Computed values

Hf3W3Zr2C4 (space group No. 156) | WC | density of states within about 0.4 eV of the Fermi level: 0.655 states/eV per atom
InGa3As4 (space group No. 215), under biaxial strain of +2.4% in the (001) plane | LDA (remark: doubtful: it includes the strain energy of another functional's geometry) | energy relative to the unstrained cell: 11.31 meV/atom
Sc2AlN3 (space group I4/mmm) | PET-OMAD-S (machine-learned potential) | energy of formation: -1.8 eV per atom
CdZnSe2 (space group P3m1) | PBE+D3(BJ) | shear modulus (Hill average): 17.02 GPa | Young's modulus (Hill average): 46.51 GPa | elastic constant C11: 77.89 GPa | elastic constant C12: 47.30 GPa | elastic constant C13: 42.68 GPa
YInN2 (space group No. 156) | r2SCAN | calculated band gap: 0.9 eV
CuGaO2 (space group No. 99) | PBE+D3(BJ) | lattice constant a: 3.937 Å | density: 5.559 g/cm³ | mean distance to the nearest neighbour: 1.996 Å [observed: CuGaO2 (R-3m): density = 6.034 g/cm³ (X-ray)]
Nb2SeTe3, atomically thin sheet | PBEsol | work function: 5.1 eV
Al4AsP3 (space group No. 215) | SevenNet-0 (machine-learned potential) | volume: 21 Å³ per atom
Ag6STeI2 (space group No. 5), -1.5% uniaxial deformation along [001] | PBE | volume: 27 Å³ per atom
In3P2Sb (space group No. 44) | r2SCAN | volume: 29 Å³ per atom
CdZn2SeTe2 (space group No. 156) | GW (G0W0 from PBEsol) | calculated smallest direct gap: 0.790 eV
rock-salt ScN | PBEsol | volume: 11 Å³ per atom [observed: volume = 11.39 Å³/atom (diffraction)]
WS2, atomically thin sheet | LDA | electron affinity: 4.0 eV
Ba2TaRuO6 (space group No. 123) | PBEsol | volume: 13 Å³ per atom
Cr2WMoN4 (space group P3m1), -1.2% biaxial strain in the (0001) plane | PBEsol (remark: doubtful) | density of states within about 0.4 eV of the Fermi level: 0.570 states/eV per atom | energy relative to the unstrained cell: 6.288 meV/atom | mean in-plane stress, positive in tension: -9.277 GPa
Sc3Mn2Pd4Pb6 (space group No. 71) | PBE | volume: 22 Å³ per atom